## In0.5Rh1.5O3 [R-3c], random alloy
r²SCAN results
volume: 11.1 A^3/atom

## cubic SnTe
r2SCAN+rVV10 results
volume: 31.7 A^3/atom
expt.: volume = 31.45 Å³/atom (diffraction)

## Ni₂.₂₅Co₀.₇₅B [Pnma, no. 62], randomly substituted solid solution
r²SCAN results
volume: 9.2 A^3/atom

## Mg(Al₀.₂₅Rh₀.₇₅)₂O₄ [Fd-3m, no. 227], randomly substituted solid solution
r²SCAN results
volume: 10.7 A^3/atom

## 2H-VS₂
r2SCAN+rVV10 results
volume: 19.5 A^3/atom

## Nb0.5Mn0.5NiP [Pnma], random alloy
r²SCAN results
volume: 12.5 A^3/atom

## lapieite (CuNiSbS₃)
r²SCAN results
volume: 18.8 A^3/atom

## Sr₃CoIrO₆ [R-3c, no. 167]
r²SCAN results
volume: 13.4 A^3/atom

## ScGeSi (26.7% Si) [Cmcm, no. 63], randomly substituted solid solution
r²SCAN results
volume: 18.8 A^3/atom

## In0.5Ga0.5Se [R3m], random alloy
r2SCAN+rVV10 results
volume: 27.0 A^3/atom

## ZrSiSSe (50% Se) [P4/nmm, no. 129], randomly substituted solid solution
r²SCAN results
volume: 17.9 A^3/atom

## BeGaI₃ [Ama2, no. 40]
r2SCAN+rVV10 results
volume: 34.6 A^3/atom